DFT results

Formula; Symmetry; Case; Method; Remark; Result; lab value
In1 P1; -; -; DFT-PBE; -; calculated electronic band gap 0.48 eV; band gap 1.35 eV (cubic (-43m))
marcasite-type OsAs₂; -; -; DFT-PBEsol; -; calculated electronic band gap 0.64 eV; optical gap 0.9 eV (298 K, approximate, diffuse reflectance)
SnSiO4; I41/amd; -; PET-OMAD-S (machine-learned potential); -; bulk modulus B 202 GPa; -
Al1 In2 P2 Sb1; P3m1, #156; -; PET-OMAD-S (machine-learned potential); -; bulk modulus B 59 GPa; -
B2 NiAl; Pm-3m, #221; external pressure of 5 GPa; EAM (force field); -; volume per atom 11.0 Å^3/atom; NiAl (Pm-3m) at ambient pressure: volume 11.96 Å³/atom (diffraction)
Al1 Ga2 N3; I-4m2, #119; -; PET-MAD-S 1.6 (machine-learned potential); -; volume per atom 11.1 Å^3/atom; -
zinc-blende AlP; F-43m; +0.8% biaxial strain in the (110) plane; DFT (LDA); -; volume per atom 20.2 Å^3/atom; -
B2 TaMo; -; -; PET-OMat-S (machine-learned potential); -; volume per atom 16.8 Å^3/atom; -
P1 Y1; Fm-3m, #225; -; DFT-PBEsol; -; volume per atom 22.0 Å^3/atom; volume 22.57 Å³/atom (diffraction)
CaZn2P2; P-3m1; -1% uniaxial strain along [0001]; BLYP; -; volume per atom 20.1 Å^3/atom; unstrained CaZn2P2 (P-3m1): volume 19.31 Å³/atom (diffraction)
As2 O6 Pb1; P-31m, #162; -; PET-MAD-S 1.6 (machine-learned potential); -; "isotropic average of the lattice thermal conductivity tensor at 300 K 7.441 W/mK; lattice thermal conductivity perpendicular to the c axis at 300 K 9.656 W/mK; c-axis component of the lattice thermal conductivity tensor at 300 K 3.013 W/mK; orientation-averaged phonon thermal conductivity at 300 K for isotopically pure material 7.458 W/mK"; -
Au1 Cd1; P6₃/mmc, #194; -; SevenNet-l3i5 (machine-learned potential); without LO-TO splitting; highest optical phonon frequency at Γ 148 cm-1; -